Compound	Symmetry	Case	Method	Result	experiment
AgFeO₃	Cmcm, no. 63	-	r2SCAN+U	total magnetic moment per atom 0.00 μB per atom	-
Gd₂₅Rh₅₃	P6̄m2, no. 187	neutral Rh vacancy	r²SCAN	change in net magnetic moment per vacancy -0.08 Bohr magnetons	-
LaSi	Cmcm, no. 63	(010)-oriented surface	GGA-PBEsol	surface energy σ 0.72 J m⁻²	-
V₅Mn₄Fe	R3̄m, no. 166	(101̄7)-oriented surface	r²SCAN	surface energy σ 2.44 J m⁻²	-
chalcopyrite AgAlTe₂	-	-	DD-r2SCANH with spin-orbit coupling	DD-r2SCANH minimum direct gap minus fundamental gap 0.00 eV	-
Ba3Al2As4	C2/c	-	r2SCAN+rVV10	mass per unit volume 4.75 g/cm³; energy above the convex hull of competing phases 10 meV per atom; E_coh per atom 4.11 eV atom⁻¹	Ba3Al2As4 (orthorhombic): density = 4.909 g/cm³ (200 K, from X-ray cell)
orthorhombic VPO₄	Cmcm, no. 63	-	r²SCAN	cell volume per atom 10.7 Å³/atom	volume = 10.65 Å³/atom (diffraction)
Nb₆AlPb	P4/nmm, no. 129	-	r²SCAN	total magnetic moment per atom 0.00 μB per atom	-